First-principles data

Ti$_3$Te$_2$Se in R32, rhombohedral by DFT-r2SCAN (remark: without LO-TO splitting) → highest-frequency Γ mode without LO–TO splitting 284 cm-1
Ba3MoO6 in C2/m, +2% biaxial strain in the (010) plane by DFT-r2SCAN → mean atomic volume 17 Å^3/atom
Zr$_3$Se$_2$S in R32, rhombohedral by DFT-PBEsol → polycrystalline shear modulus in the Voigt-Reuss-Hill approximation 84.27 GPa, Young's modulus (Voigt–Reuss–Hill average) 210.0 GPa, ω$_{max}$(Γ) of the simulation cell 302.5 cm-1, mixing enthalpy with respect to P$\bar{6}$m2 ZrS and P$\bar{6}$m2 ZrSe 19.61 meV/atom, polycrystalline Poisson's ratio ν (Hill average) 0.246, longitudinal acoustic velocity (polycrystalline average) 6.037 km s⁻¹
Ca$_2$BN$_2$Cl in R$\bar{3}$m, rhombohedral by MS-B86bl → conduction-band effective mass 0.46 m_e
TaAu in P4/nmm, tetragonal, on the lattice of TaPt by DFT-HSE06 → lowest optical phonon frequency at Γ (imaginary shown as negative) 97.23 cm-1
wurtz-stannite Ag$_2$CdSiS$_4$, +1.2% shear strain between [010] and [100] by DFT-PBEsol (remark: without LO-TO splitting) → highest-frequency Γ mode without LO–TO splitting 513 cm-1
CaWO4 in I41/a, +1.5% biaxial strain in the (001) plane, other dimensions held by DFT-r2SCAN (remark: without LO-TO splitting) → highest-frequency Γ mode without LO–TO splitting 918 cm-1 [experiment: unstrained CaWO4 (scheelite, I41/a): highest zone-centre phonon = 912 cm⁻¹ (single crystal, Raman, Ag mode)]
SrMg6In2 in P4/mmm by BLYP → mean atomic volume 27 Å^3/atom
Ti$_3$Cu in P4/mmm, tetragonal by MACE-MPA-0 (machine-learned potential) → mean atomic volume 16 Å^3/atom [experiment: volume = 15.53 Å³/atom (diffraction)]
LiLa2NbO6 in P21/c, +1.5% shear strain between [001] and [010] by PET-OMAD-S+D3(BJ) (machine-learned potential) (remark: without LO-TO splitting) → highest-frequency Γ mode without LO–TO splitting 681 cm-1
NaNbS3 in R-3 by SOGGA11 → static dielectric constant ε$_0$ 22
Rb$_2$CuAuC$_4$ in Pmmm, orthorhombic by MS1 → E$_{form}$ 0.2 eV per atom
alpha-VIr, -1.5% uniaxial strain along [100] by HSEsol → calculated band gap 0.0 eV
Nb2AlN in P63/mmc by DFT-r2SCAN → DOS within ~0.2 eV of E$_F$ 0.264 states/eV per atom
TiVC$_2$ in P$\bar{6}$m2, hexagonal by PET-OMAD-S (machine-learned potential) → polycrystalline shear modulus in the Voigt-Reuss-Hill approximation 92.19 GPa, Young's modulus (Voigt–Reuss–Hill average) 242.8 GPa, polycrystalline Poisson's ratio ν (Hill average) 0.317
8H-zinc monosulfide, +1.6% biaxial strain in the (11-20) plane by DFT-PBEsol → lowest optical phonon frequency at Γ (imaginary shown as negative) 33.00 cm-1, average high-frequency dielectric constant 6.097, zero-frequency electronic refractive index (directional average) 2.469 [experiment: unstrained ZnS (F-43m): refractive index = 2.37 (at 589 nm); unstrained ZnS (zincblende, F-43m): electronic permittivity = 5.07]
RbKBaSnI$_6$ in R3, rhombohedral by MACE-MPA-0 (machine-learned potential) → elastic stiffness c44 5.51 GPa, ω$_{max}$(Γ) of the simulation cell 97.95 cm-1, polycrystalline Poisson's ratio ν (Hill average) 0.365, longitudinal acoustic velocity (polycrystalline average) 2.358 km s⁻¹, polycrystalline transverse sound velocity 1.087 km s⁻¹, elastic Debye temperature θ$_D$ 97.91 K
Au$_2$ZnGa$_2$ in P$\bar{3}$m1, trigonal by DFT-PBEsol → DOS within ~0.2 eV of E$_F$ 0.261 states/eV per atom, directionally averaged bare plasma frequency 6.091 eV, Drude ħω_p (ab-plane component) 6.017 eV, ω$_p$ ∥ c 6.238 eV, ρ$_{0λ}$ averaged over transport directions 13.40 10⁻¹⁶ Ω m², ρλ perpendicular to the c-axis 14.21 10⁻¹⁶ Ω m²
YCu$_4$Zn$_2$ in I4/mmm, tetragonal, +2.25% biaxial strain in the (001) plane by DFT-PBEsol (remark: doubtful: two programs disagree under PBEsol) → elastic strain energy 10.23 meV/atom
Y$_2$Ag$_3$ in I4/mmm, tetragonal, on the lattice of Sc2Ag3 by DFT-r2SCAN → DOS within ~0.2 eV of E$_F$ 0.572 states/eV per atom, directionally averaged bare plasma frequency 4.577 eV, Drude ħω_p (ab-plane component) 4.769 eV, ω$_p$ ∥ c 4.168 eV, ρ$_{0λ}$ averaged over transport directions 12.80 10⁻¹⁶ Ω m², ρλ perpendicular to the c-axis 12.16 10⁻¹⁶ Ω m²
La4CoIr3Ge4 in I-42m by PET-OMat-S (machine-learned potential) → bulk modulus K 56 GPa
Mg$_2$NiPd$_3$Al$_2$ in I4mm, tetragonal by DFT-HSE06 → mean atomic volume 15 Å^3/atom
NaLi2SbBr6 in R-3 by PBEsol+D3(BJ) → E$_{form}$ -1.5 eV per atom
LaYPtGe in Amm2, orthorhombic by DFT-PBEsol → lowest optical phonon frequency at Γ (imaginary shown as negative) 60.71 cm-1, λ 0.290, average distance an electron travels between collisions at 300 K 6.885 nm
Ge$_7$C$_3$ in Imm2, orthorhombic by DFT-r2SCAN → E$_{form}$ 0.5 eV per atom
VPd7 in I4/mmm, +1% uniaxial strain along [110] by DFT-HSE06 → mean atomic volume 15 Å^3/atom
vanadium(IV) sulfide (VS$_2$) in P6$_3$mc, hexagonal by HSE06+D3(BJ) (remark: not the ground state; doubtful) → lowest optical phonon frequency at Γ (imaginary shown as negative) 42.55 cm-1
In6PSb5 in C222, at 0.5 GPa by DFT-r2SCAN (remark: doubtful: the gap is so narrow that the bands may be crossed or inverted) → calculated band gap 0.1 eV
lead monoselenide (PbSe) in R$\bar{3}$m, rhombohedral by DFT (LDA) (remark: doubtful: it relaxed to a cell whose proportions differ from the given one's by over 8%; without LO-TO splitting) → highest-frequency Γ mode without LO–TO splitting 183 cm-1
SrPtZn$_2$ in R3m, rhombohedral by DFT (LDA) → calculated band gap 0.0 eV
ordered CdS$_{0.25}$Te$_{0.75}$ in P3m1, trigonal by r²SCAN0 → calculated band gap 2.0 eV
1T-silicon ditelluride in P$\bar{3}$m1, trigonal, +2.4% biaxial strain in the (0001) plane by DFT (LDA) → calculated band gap 0.0 eV